When LiSrB3S6 [Cc] is calculated with DFT (r2SCAN), the calculated Kane parameter Ep for the transition across the lowest direct bandgap is 0.05 eV.
We ran DFT (PBE) on Cs₂GeI₄ [Cmcm, orthorhombic] and found that its energy separation to the next band at the valence band maximum is 0.34 eV and its minimum VB1–VB2 splitting over states near the VBM is 0.10 eV.
We ran r2SCAN+rVV10 on Ruddlesden-Popper Sr2ZrO4 [I4/mmm] and found that its wavenumber of the softest optical phonon is 35 cm-1 and its frequency of the highest optical mode at the Γ point (LO–TO splitting included) is 752 cm-1.
We ran r2SCAN, of the electrons alone on HfSeS₂ [P2₁/m, monoclinic] and found that its double refraction is 0.676 and its refractive index n is 2.709.
When Bi3TeI7 [P3m1] is calculated with HSE06+D3, the calculated minimum direct energy gap is 2.63 eV, the crystal density is 6.38 g/cc and the energy relative to competing phases is 5 meV/atom.
We ran DFT (r2SCAN) on GaBAs₂ [I4̄2d, tetragonal] and found that its crystal density is 5.40 g/cc, its energy relative to competing phases is 114 meV/atom and its cohesive energy is 3.87 eV/atom.
Experiment gives Sn3O4 (monoclinic, P21/c) a highest zone-centre phonon of 700 cm⁻¹ (film, 295 K, Raman). When Sn₃O₄ [C2/m, monoclinic] is calculated with r2SCAN+rVV10 (remark: without LO-TO splitting), the ω_max(Γ) is 711 cm-1.
We ran DFT (r2SCAN) on YIr2Si2 [I4/mmm] and found that its crystal density is 10.73 g/cc, its cohesive energy is 6.72 eV/atom and its density of states at the Fermi energy is 0.351 per eV per atom.